Simulation summary

HSE06@PBE gives GaAlO3 in R-3 (-1.2% uniaxial strain along [0001]) a computed minimum direct energy gap of 5.559 eV. Measurements on GaAlO3 (alloy, R-3c) find a band gap of 6.45 eV (film, XPS energy-loss onset).
SevenNet-0+D3(BJ) (machine-learned potential) gives In₂Ga₅N₇ in I-4m2, tetragonal a c44 of 101.5 GPa.
PW91 predicts that Si₂CGe in Cm, monoclinic (remark: doubtful: it includes the strain energy of another functional's geometry) has a formation energy per atom of 0.2 eV per atom.
PET-OMAD-S (machine-learned potential) gives Na₂SnWO₆ in R-3, rhombohedral (biaxially strained by +1.5% in the (0001) plane, cell otherwise fixed) an E_strain of 5.398 meV atom⁻¹ and an avg. in-plane stress (+ = tension) of 4.649 GPa.
DFT (PBE) predicts that ordered Hf₀.₅Zr₀.₅O₂ in P-42₁m, tetragonal has a formation energy per atom of -3.5 eV per atom.
DFT (r2SCAN) gives Ga₂AlSbAs₂ in Cm, monoclinic (+1% equibiaxial strain in (001)) a cell length a of 13.80 Å, a cell parameter along the b axis of 4.165 Å, a c lattice constant of 5.788 Å, a density of 4.836 g/cm3, an average nearest-neighbor distance ⟨dNN⟩ of 2.494 Å and a min. Al–1NN distance of 2.473 Å.
rigid-ion Morse (force field) gives Ca3ZnO4 in Pm-3m a vL (polycrystal) of 7.361 km s⁻¹, a polycrystalline transverse sound velocity of 4.178 km s⁻¹ and a Debye temperature from elastic wave velocities of 591.1 K.
DFT (PBE) gives CrTaS₄ in Cmmm, orthorhombic a DOS within ~0.2 eV of EF of 0.382 states/eV per atom, a spin polarization near the Fermi level of 49.26 % and a maximum site-projected spin moment of 2.308 Bohr magnetons.
r2SCAN+D3(BJ) predicts that CuSnO2 in P4mm has a DOS within ~0.2 eV of EF of 0.293 states/eV per atom and an average Fermi velocity of 4.395 10⁵ m/s.
PBE+D3(BJ) predicts that CdZnSSe in P3m1, trigonal has a lowest zone-center optical phonon frequency (negative if imaginary) of 33.38 cm⁻¹.
LDA+U gives CdO in Fm-3m an average volume per atom of 12 Å³/atom. As measured, it has a volume of 12.94 Å³/atom (diffraction).
DFT (PBE) gives NaLiB2O4 in I-4 (at 1.5 GPa) an average volume per atom of 8 Å³/atom.